Calculated properties

| crystal | space group | experiment | functional | bulk modulus B_0 [GPa] |
|---|---|---|---|---|
| rhodochrosite (manganese carbonate) | - | bulk modulus = 107 GPa | r²SCAN, Reuss's bound, as under hydrostatic pressure | 105 |
| FeGeO6H6 | P1 | FeGeO6H6 (tetragonal stottite, P42/n): bulk modulus = 78.4 GPa (single crystal, 300 K, high-pressure single-crystal X-ray diffraction) | BLYP | 67 |
| lutetium nickel borocarbide | I4/mmm | - | r²SCAN, Reuss's bound at 300 K | 195 |
| cobalt triphosphide | Im-3 | bulk modulus = 152 GPa (skutterudite) | B3LYP | 133 |